DFT results

β-N₄Si₃ / DFT-PBEsol / calculated energy gap 4.2 eV; vs measured: N4Si3 (amorphous): band gap = 5.0 eV (stoichiometric)
AgBiO₂ in P4mm / DFT-PBE / lowest zone-centre optic mode frequency (negative when imaginary) 85.27 1/cm
AlInN₂ in I-42d / PET-MAD-S 1.6 (machine-learned potential) / formation energy -0.9 eV per atom
1T-PtS2 in P-3m1, -3.6% biaxial strain in the (0001) plane, other dimensions held / GFN1-xTB (tight binding) / lowest zone-centre optic mode frequency (negative when imaginary) -295.0 1/cm
Cd₂SeTe in P3m1 / DFT-PBE / formation energy -0.5 eV per atom
Co₃Fe in Cmmm, uniaxial strain ε = +1.5% along [001] / EAM (force field) / total energy per atom referenced to zero strain 0.751 meV atom⁻¹ / applied uniaxial stress (σ > 0 for tension) 1.466 GPa
SnS in Imm2, +2.4% biaxial strain in the (010) plane / optB88-vdW (remark: doubtful) / highest Gamma-point phonon wavenumber of the calculated cell 105.4 1/cm / total energy per atom referenced to zero strain 9.757 meV atom⁻¹ / mean in-plane stress (negative in compression) 2.261 GPa
bcc Mo / DFT-r2SCAN / mass density 10.15 g/cm3 / mean nearest-neighbor separation 2.732 angstrom / unit cell dimension a 3.155 angstrom / average distance from the Mo site to its 8 nearest neighbors 2.732 angstrom; vs measured: density = 10.2 g/cm³ (cubic), a = 3.15 Å
LuSe₄Ta in P-4m2 / DFT-PBE / formation energy -0.8 eV per atom
Mo3WS8 in Imm2 / PBE0 / calculated energy gap 2.1 eV
HfMoN₂ in P-3m1, (0001) plane strained biaxially by -3% / PET-OMat-S (machine-learned potential) / volume per atom 11 Å^3/atom
Cr₂N₃V in P-6m2 / SevenNet-0 (machine-learned potential) / volume per atom 8 Å^3/atom
Ga₉Lu₂Sc in P-3m1 / PET-MAD-S 1.6 (machine-learned potential) / formation energy -0.5 eV per atom
Ba2CaSn3O9 in Amm2 / MACE-MPA-0 (machine-learned potential) / volume per atom 14 Å^3/atom
CN₄Ta₂V₃ in I4/mmm / DFT-PBEsol / volume per atom 9 Å^3/atom
w-BN in P6₃mc, (10-10) plane strained biaxially by -1% / DFT-PBE (remark: without LO-TO splitting) / highest-frequency Γ mode without LO–TO splitting 1124 1/cm; vs measured: unstrained BN (hexagonal, AA' stacking, P63/mmc): highest zone-centre phonon = 1366 cm⁻¹ (Raman spectroscopy)